[DFT (r2SCAN)] Mn2Fe3Sn3 (space group Pmmm): net spin moment = 1.7 μB/atom
[BEEF-vdW] CoCu3 (space group P4/nmm): net spin moment = 0.4 μB/atom
[DFT-PBEsol] RuNi2Pt2Pd (space group P4/mmm), -1% biaxial strain in the (001) plane: net spin moment = 0.2 μB/atom
[DFT-PBEsol] CaCoNiGe2 (space group I-4m2), -2% biaxial strain in the (001) plane: net spin moment = 0.1 μB/atom
[DFT (r2SCAN)] Rh4NiCu5 (space group P3m1), -0.5% biaxial strain in the (0001) plane: net spin moment = 0.1 μB/atom
[DFT-PBEsol] CuAl2O4 spinel, -0.5% uniaxial strain along [001]: net spin moment = 0.1 μB/atom
[hybrid DFT (HSE06)] Sc6Ru4FeCo (space group P4/mmm), +3% uniaxial strain along [100], other dimensions held: net spin moment = 0.3 μB/atom
[BEEF-vdW] ZrMnGe (space group I4/mmm), +1.5% uniaxial strain along [001]: net spin moment = 0.7 μB/atom
[DFT-PBEsol] NbMoNi2Co4 (space group Cmmm): net spin moment = 0.1 μB/atom
[MS-B86bl] ZnNi5 (space group R32): net spin moment = 0.4 μB/atom
[hybrid DFT (HSE06)] Cr4ZrSe8 (space group P-3m1): net spin moment = 0.9 μB/atom
[DFT (r2SCAN)] BaCoBi2 (space group Cmcm): net spin moment = 0.2 μB/atom
[DFT-PBEsol] Mo2RuNiSi2 (space group F-43m): net spin moment = 0.1 μB/atom
[r²SCAN+rVV10] C4H12Br4FeAs (space group F-43m): net spin moment = 0.2 μB/atom
[DFT-PBEsol] Cr4Zn2CS (space group P-3m1) (remark: not the ground state): net spin moment = 0.3 μB/atom
[PBEsol+SOC] GdNiBi2 (space group P4/nmm): net spin moment = 1.7 μB/atom
[LDA+SOC] URhGa (space group P-62m): net spin moment = 0.4 μB/atom [measured: saturation moment per atom = 0.39 μB (1.8 K, spontaneous magnetisation along c)]
[hybrid DFT (HSE06)] TlCrO2Cl2 (space group Pmm2), spins alternating (010) planes: net spin moment = 0.0 μB/atom
[hybrid DFT (HSE06)] CrAs2 (space group Pnnm), spins up-down-up-down: net spin moment = 0.0 μB/atom
[v2-sregTM] MnB4 (space group Pnnm), +0.75% uniaxial strain along [001]: net spin moment = 0.1 μB/atom
[hybrid DFT (HSE06)] MgVO2 (space group C2/m): net spin moment = 0.0 μB/atom
[DFT (LDA)] Au3Ni5 (space group I-4m2): net spin moment = 0.3 μB/atom
[MS1] Mn8Cr (space group I4/mmm), on the lattice of V8Cr (remark: doubtful): net spin moment = 1.2 μB/atom
[hybrid DFT (HSE06)] Mo3Pt12Al (space group P4/mmm), on the lattice of Cr3Pt12Al: net spin moment = 0.3 μB/atom
[rev-vdW-DF2] V2Sn2S3Se5 (space group P3m1), spins alternating (10-10) planes: net spin moment = 0.0 μB/atom
[r²SCAN+SOC] Co7Pb (space group I4/mmm): net spin moment = 1.5 μB/atom
[DFT-PBEsol] Cr5Co (space group Cmmm), on the lattice of V5Co: net spin moment = 0.4 μB/atom
[DFT-PBEsol] Mn6ZnSn (space group Pm), at 8 GPa: net spin moment = 0.0 μB/atom
[PBEsol+SOC] Sr2UMnO6 (space group Fm-3m) (remark: doubtful): net spin moment = 0.3 μB/atom
[LDA (VWN)] Hf2MoS6 (space group R-3), at 2 GPa: net spin moment = 0.1 μB/atom
[DFT (LDA)] MnAl (space group Pm-3m), +1.6% biaxial strain in the (001) plane: net spin moment = 0.9 μB/atom
[HISS] SrMoFeP2 (space group I-4m2), spins up-up-down: net spin moment = 0.2 μB/atom